{"formula": "face-centered cubic Li", "case": "(110)-plane biaxial strain: +3.6%, cell clamped out of plane", "xc": "DFT (r2SCAN)", "room-temperature resistivity [uOhm cm]": 8, "experimental value": "unstrained Li (bcc, Im-3m): resistivity 9.26 μΩ cm"}
{"formula": "blue gold (AuIn2)", "xc": "DFT (PBEsol)", "room-temperature resistivity [uOhm cm]": 8, "experimental value": "resistivity 8 μΩ cm (295 K, quoted from Jan et al.)"}
{"formula": "delta-Al3Ni2", "xc": "DFT (PBEsol)", "room-temperature resistivity [uOhm cm]": 5}
{"formula": "Mo2W3", "sg": "R-3m", "xc": "DFT (PBEsol)", "room-temperature resistivity [uOhm cm]": 5}
{"formula": "body-centered cubic Mo", "case": "under biaxial strain of +1.6% in the (001) plane", "xc": "DFT (PBEsol)", "room-temperature resistivity [uOhm cm]": 6, "experimental value": "unstrained Mo (bcc, Im-3m): resistivity 5.4 μΩ cm (293 K)"}
{"formula": "TiWGe4", "sg": "P4/mmm", "xc": "DFT (PBEsol)", "room-temperature resistivity [uOhm cm]": 17}
{"formula": "N4Nb2TaZr", "sg": "P-6m2", "xc": "DFT (PBEsol)", "room-temperature resistivity [uOhm cm]": 24}
{"formula": "IrRhAl2", "sg": "P4/mmm", "case": "1 + 1 superlattice", "xc": "DFT (PBEsol)", "room-temperature resistivity [uOhm cm]": 6}
{"formula": "Ba", "sg": "Im-3m", "xc": "DFT (PBEsol)", "room-temperature resistivity [uOhm cm]": 30, "experimental value": "resistivity 34 μΩ cm (bcc, 300 K)"}
{"formula": "SiZr2", "sg": "I4/mcm", "xc": "DFT (r2SCAN)", "room-temperature resistivity [uOhm cm]": 20, "experimental value": "resistivity 49.4 μΩ cm (tetragonal)"}
{"formula": "HfNbSi", "sg": "P3m1", "case": "constrained to the HfMoSi lattice", "xc": "DFT (r2SCAN)", "room-temperature resistivity [uOhm cm]": 24}
{"formula": "B2CNi2Y", "sg": "I4/mmm", "xc": "DFT (PBEsol)", "room-temperature resistivity [uOhm cm]": 29, "experimental value": "resistivity 36 μΩ cm (single crystal, 300 K)"}